Computed values

compound, symmetry, system, observed, functional, remark, result
yttrium monosulfide, "Fm3̄m, No. 225", -, volume 20.65 Å³/atom (diffraction), "a learned potential, at 300 K with vibrations, on a structure that the potential relaxed and DFT didn't", -, volume at 300 K with vibrations by a learned potential 20.69 Å³ per atom
Sc₄NiBi₂, "I4/mcm, No. 140", "(411) facet, no spin", -, DFT-r2SCAN, -, surface energy 1.01 J/m²
Cu₃Mo₂O₈(OH)₂, "P1̄, No. 2", -, "Cu3Mo2O8(OH)2 (lindgrenite, P21/c): refractive index 2.002 (at 589 nm)", "r2SCAN+U with independent particles and r2SCAN+U's gap, at long wavelengths", -, long-wave birefringence by independent particles 0.094; long-wave refractive index by independent particles 2.10
ZrTi₃Ge₄O₁₂, "I4mm, No. 107", -, -, DFT-HSE06, -, theoretical band gap with spin-orbit coupling 2.68 eV; density 4.54 g/cm³; energy above competing phases 264 meV/atom
Li₂HgO₂, "I4/mmm, No. 139", -, -, DFT-HSE06, -, formation energy -1.23 eV per atom
Sc₂SiTe, "I4₁/amd, No. 141", "temperature: 300, mass of: Te, mass: 45.0", -, "Boltzmann equation in r2SCAN, with Te's mass set to 45", "without scattering by electrons; metallic, and in good metals electrons carry most of the heat; the lattice part leaves out scattering by electrons, so may be too high", "mean lattice thermal conductivity at 300 K by the Boltzmann equation in r2SCAN, with one element's mass changed 15.28 W/(m K); lattice thermal conductivity in its best direction at 300 K by the Boltzmann equation in r2SCAN, with one element's mass changed 16.29 W/(m K); lattice thermal conductivity in its worst direction at 300 K by the Boltzmann equation in r2SCAN, with one element's mass changed 13.28 W/(m K); ratio of the best direction's lattice thermal conductivity to the worst's at 300 K by the Boltzmann equation in r2SCAN, with one element's mass changed 1.23; mean lattice thermal conductivity with one isotope of each element at 300 K by the Boltzmann equation in r2SCAN, with one element's mass changed 15.51 W/(m K); lattice thermal conductivity along a at 300 K by the Boltzmann equation in r2SCAN, with one element's mass changed 16.29 W/(m K)"
MgSnAsP, "I2₁2₁2₁, No. 24", -, -, DFT-HSE06, -, theoretical least direct gap 1.67 eV
2H-CuAlO2, P63/mmc, -, "CuAlO2 (delafossite, R-3m): thermal conductivity 3.5 W/(m K) (298 K, bulk material)", Boltzmann equation in r2SCAN, -, "share of the lattice thermal conductivity that is tunnelling between modes in r2SCAN at 300 K 0.35 %; ratio of the best direction's lattice thermal conductivity to the worst's at 300 K by the Boltzmann equation in r2SCAN 1.41; lattice thermal conductivity in its worst direction at 300 K by the Boltzmann equation in r2SCAN 55.62 W/(m K); mean width of the phonons, as a share of their frequency, in r2SCAN at 300 K 1.4 %; mean lattice thermal conductivity at 300 K by the Boltzmann equation in r2SCAN 63.29 W/(m K)"
TiW₂O₈, "C2/c, No. 15", -, -, an optimally tuned hybrid with spin-orbit coupling, -, theoretical band gap 4.07 eV
LuPdGa, Pnma, -, -, r2SCAN+rVV10, -, magnetic moment 0.00 μB per atom
Cu2InAlO4, P-3m1, -, -, Boltzmann equation in r2SCAN, -, "share of the lattice thermal conductivity that is tunnelling between modes at 300 K by the Boltzmann equation in r2SCAN 1.59 %; ratio of the best direction's lattice thermal conductivity to the worst's at 300 K by the Boltzmann equation in r2SCAN 1.85; lattice thermal conductivity in its worst direction at 300 K by the Boltzmann equation in r2SCAN 12.44 W/(m K); mean width of the phonons, as a share of their frequency, at 300 K by the Boltzmann equation in r2SCAN 2.09 %; mean lattice thermal conductivity at 300 K by the Boltzmann equation in r2SCAN 15.95 W/(m K)"
Y₂GaTe, "Cmcm, No. 63", -, -, DFT-r2SCAN, -, density 5.87 g/cm³; energy above competing phases 8 meV/atom; cohesive energy 4.53 eV/atom; states at Fermi level 0.59 per eV per atom